DFT results

Within DFT (r2SCAN), Hf3PdCoAgAl3 [P-6] is found to have a density of states within about 0.2 eV of the Fermi energy of 0.402 states/eV per atom.
MnIrPt6 [I4/mmm] was studied in SevenNet-l3i5 (machine-learned potential), where its Debye characteristic temperature from elastic data equals 270.3 K.
Within DFT-PBEsol, Ag1 Cu1 Sb6 Si4 [#8] is found to have a calculated energy gap of 0.00 eV.
Ag2 Al1 Ti1 [#123] was studied in LAK, where its total magnetic moment per atom equals 0.30 μB per atom.
LiO [Cmce] was studied in TASK (remark: doubtful), where its conduction-band effective mass equals 1.78 m_0.
Pb1 Sn2 Te4 Zn1 [#25] (at 1 GPa) was studied in SCAN, where its calculated energy gap equals 0.00 eV.
Cu1 Mo1 O4 [#63] was studied in DFT (r2SCAN) (remark: doubtful), where its conduction-band effective mass equals 3.76 m_0.
Ba1 Li1 Sc1 Te3 [#11] was studied in hybrid DFT (HSE06), where its calculated Eg (direct) equals 1.303 eV.
Pt1 Sn1 Te6 Ti1 [#146] was studied in TASK, where its density of states within about 0.2 eV of the Fermi energy equals 0.493 states/eV per atom.
Al1 Hf1 Ta1 [#194] was studied in hybrid DFT (HSE06) (remark: doubtful: it includes the strain energy of another functional's geometry), where its formation energy per atom equals -0.31 eV per atom.
Within DFT-PBEsol, Ge1 Si1 Y1 [#187] (P-6m2 configuration, 33% heteroatomic pairs) (remark: doubtful) is found to have a density of states within about 0.4 eV of the Fermi energy of 0.536 states/eV per atom.
N6 V1 W5 [#156] was studied in DFT-PBEsol (remark: without LO-TO splitting), where its maximum zone-center phonon frequency (no LO-TO splitting) equals 747 cm-1.
Ga1 Mn2 Re1 [#225] was studied in MACE-MPA-0 (machine-learned potential), where its formation energy per atom equals -0.04 eV per atom.
Within DFT (r2SCAN), Co1 Cu3 Ni1 [#8] (shear strain of +5.4% between the [001] and [010] directions) is found to have a density of states within about 0.4 eV of the Fermi energy of 0.567 states/eV per atom, a near-EF spin polarization of -49.30 % and a largest local magnetic moment (spin contribution) of 1.967 Bohr magnetons.
Ge2 Hf2 Mo1 [#127] was studied in hybrid DFT (HSE06), where its calculated energy gap equals 0.00 eV.
Within PET-OMat-S (machine-learned potential), Ag1 Ga3 Zr2 [#166] is found to have a single-crystal elastic constant C44 of 62.12 GPa, a Poisson's ratio (Hill) of 0.247, a longitudinal wave velocity of the polycrystalline aggregate of 5.034 km/s, a transverse acoustic velocity vT in polycrystalline form of 2.916 km/s and a Debye characteristic temperature from elastic data of 368.7 K.
Within SCAN, NaCuIn2Se4 [Ama2] (remark: doubtful: it includes the strain energy of another functional's geometry) is found to have a formation energy per atom of -0.65 eV per atom.
Co2 Fe3 Mn1 Ni2 [#38] (at 15 GPa) was studied in DFT (r2SCAN), where its total magnetic moment per atom equals 1.51 μB per atom.
Within DFT (r2SCAN), Ba1 Nb1 O6 Sr1 Ta1 [#216] is found to have a formation energy per atom of -3.12 eV per atom.
Within PET-OMat-S (machine-learned potential), Ge1 Se2 Si1 Y4 [#65] is found to have a formation energy per atom of -1.38 eV per atom.
Within BEEF-vdW, Al1 S2 [#2] is found to have a calculated energy gap of 1.56 eV.
C10H12N2O4 [#2] was studied in rVV10, where its reciprocal of the direction-averaged inverse hole effective mass equals 1.869 m_0.
B-Ta2O5 (+1.5% [100] uniaxial strain) was studied in DFT-PBEsol, where its volume per atom equals 12.0 Å3/atom. In experiments on unstrained Ta2O5 (Pmmm), the volume is 12.73 Å³/atom (diffraction).
Within PET-OMat-S (machine-learned potential), Fe3 Hf2 Mn1 [#166] is found to have a single-crystal elastic constant C44 of 57.01 GPa, a Poisson's ratio (Hill) of 0.289, a longitudinal wave velocity of the polycrystalline aggregate of 4.296 km/s, a transverse acoustic velocity vT in polycrystalline form of 2.341 km/s and a Debye characteristic temperature from elastic data of 322.6 K.